HgLi$_{2}$SSe$_{3}$Sn (Cm) was studied in hybrid DFT (HSE06), where its theoretical energy gap equals 1.89 eV. AgAlTe$_{4}$Zn$_{2}$ (I$\bar{4}$2m) was studied in DFT (r2SCAN) (remark: without LO-TO splitting), where its ω$_{max}$(Γ) equals 311 cm^-1. Si$_{3}$Sn (P$\bar{4}$m2) ([100] axis strained uniaxially by +1.5%) was studied in DFT (r2SCAN), where its lattice constant c equals 5.719 angstrom, its density ρ equals 3.572 g cm⁻³, its average distance from each atom to its closest neighbor equals 2.443 angstrom, its minimum distance from Si to its nearest neighbors equals 2.398 angstrom, its longest center-to-vertex distance in the Si coordination polyhedron equals 2.572 angstrom and its average transverse strain equals -0.315 %. Al$_{3}$Au$_{2}$ (P$\bar{3}$m1) was studied in DFT (r2SCAN), where its enthalpy of formation equals -0.36 eV/atom. Within WC, ZnY2ScC (P4/mmm) is found to have a D(E) averaged from about 0.2 eV below to about 0.2 eV above E$_{F}$ of 0.849 states/eV per atom. beta-TaNO (P21/c) was studied in PET-OMat-S (machine-learned potential), where its average lattice thermal conductivity at 300 K equals 19.02 W/m·K and its mean phonon thermal conductivity κ$_{ph}$ at 300 K, excluding phonon-isotope scattering equals 19.03 W/m·K. Cu$_{2}$S$_{2}$SeSi (Imm2) was studied in evGW0@r²SCAN, where its theoretical energy gap equals 0.94 eV. HfKO$_{3}$ (C2/m) was studied in HSEsol+SOC, where its volume equals 13.9 Å³/atom. Within DFT (r2SCAN), Sc$_{2}$O$_{3}$ (scandium oxide) (C2/m) (same cell size and shape as Ga$_{2}$O$_{3}$) is found to have a static refractive index n(0) averaged over directions of 2.115. In the lab, unstrained Sc2O3 (Ia-3) shows a refractive index of 1.99. Heusler AlCo$_{2}$Ti (Fm$\bar{3}$m) ([110] axis strained uniaxially by -1%) was studied in DFT (r2SCAN), where its D(E) averaged from about 0.2 eV below to about 0.2 eV above E$_{F}$ equals 0.295 states/eV per atom, its average Fermi velocity equals 4.500 10⁵ m/s, its spin polarization P close to the Fermi level equals 99.10 %, its largest local magnetic moment (spin contribution) equals 0.812 μB, its ΔE vs. the undeformed cell equals 1.203 meV atom⁻¹ and its longitudinal stress in uniaxial tension (+) or compression (−) equals -3.083 GPa. As measured, unstrained AlCo2Ti (Fm-3m) has an ordered moment of 0.35 μB (for Co). Ca$_{6}$S$_{6}$Se$_{2}$Sn (Fm$\bar{3}$m) was studied in HISS+SOC, where its electron effective mass m* equals 0.38 m0. Within MACE-MPA-0 (machine-learned potential), TiSe (titanium monoselenide) (P6$_{3}$/mmc) (remark: without LO-TO splitting) is found to have an ω$_{max}$(Γ) of 240 cm^-1. Within SevenNet-l3i5 (machine-learned potential), SrLi2O2 (I41/amd) is found to have a volume of 14.0 Å³/atom. Within AM05, HgMgSe$_{2}$Te$_{2}$Zn$_{2}$ (C2) is found to have an electron effective mass m* of 0.09 m0. Within PET-OMAD-S (machine-learned potential), Si$_{6}$TaVZr (P2) is found to have a volume of 14.3 Å³/atom. Bi$_{2}$Mg$_{4}$RbSb (P4/mmm) was studied in DFT (LDA) (remark: doubtful), where its electron effective mass m* equals 0.35 m0. Within DFT-PBEsol, AlMnSn (Pnma) (biaxial ε$_{∥}$ = -0.8%, (001) plane) (remark: without LO-TO splitting) is found to have an ω$_{max}$(Γ) of 372 cm^-1. Ge4PbC3 (P3m1) (on the lattice of Ge4SnC3) was studied in HISS+SOC (remark: doubtful), where its D(E) averaged from about 0.2 eV below to about 0.2 eV above E$_{F}$ equals 0.088 states/eV per atom. Cd$_{3}$S$_{5}$Se$_{3}$Zn$_{5}$ (P3m1) was studied in PET-OMat-S+D3(BJ) (machine-learned potential), where its volume equals 22.8 Å³/atom. Within r²SCAN-L, NPt$_{6}$Zn$_{2}$ (Fm$\bar{3}$m) is found to have a D(E) averaged from about 0.2 eV below to about 0.2 eV above E$_{F}$ of 0.585 states/eV per atom. MgPdScSn (F$\bar{4}$3m) was studied in r²SCAN+rVV10 (remark: doubtful), where its average Fermi velocity equals 6.328 10⁵ m/s. Within optB88-vdW, AsBiSeZn (R3m) is found to have a wavenumber of the lowest-lying optical phonon at the Brillouin zone centre (negative if imaginary) of 30.98 cm^-1. Al$_{7}$P$_{4}$Sb$_{3}$ (R3m) was studied in PET-OMAD-S (machine-learned potential), where its enthalpy of formation equals -0.31 eV/atom. Within DD-RSH-CAM, AcHgO6I (P312) (+1% biaxial strain in the (10-10) plane) is found to have a theoretical direct band gap of 4.744 eV.